rhombohedral SrZnAsI [R-3m] by r2SCAN0 → calculated E_g (direct) 2.115 eV
KH2N [P21/m] by HSEsol → calculated E_g (direct) 3.468 eV
cubic Cs2FeCdC6N6 [Fm-3m] by M11 → calculated E_g (direct) 10.22 eV
cubic Sn6SiO8 [F-43m], under 10 GPa pressure by HISS → calculated E_g (direct) 1.897 eV
tetragonal Na2LiTaS4 (sodium lithium tantalum sulfide) [P-42m] by HSE06 → calculated E_g (direct) 4.333 eV
orthorhombic BiInO3 (bismuth indium oxide) [Pna2_1], (001) plane strained biaxially by +1.2% by DD-r2SCANH → calculated E_g (direct) 4.789 eV
trigonal ordered Cd0.25Zn0.75Se [P3m1] by PBEsol → calculated E_g (direct) 0.795 eV [measured: Cd0.25Zn0.75Se (alloy, F-43m): band gap 2.46 eV (film, 15 K, photoluminescence)]
Y4GaN5 [C2/m] by r2SCAN → calculated E_g (direct) 1.602 eV
monoclinic ScYAl2N4 (scandium yttrium aluminum nitride) [P2/m] by HSE06 → calculated E_g (direct) 1.812 eV
Ca3As2P [P-62m], +0.75% uniaxial strain along [0001] by HSE06 → calculated E_g (direct) 1.659 eV, energy relative to the unstrained structure 0.437 meV/atom, σ_uniaxial (tensile > 0) 0.726 GPa
β-Ga2O3 [C2/m] by PBEsol → calculated E_g (direct) 2.241 eV [measured: smallest direct gap 4.9 eV (β, ARPES)]
monoclinic SbGaTe3 [P2_1/m] by r2SCAN+rVV10 → calculated E_g (direct) 0.561 eV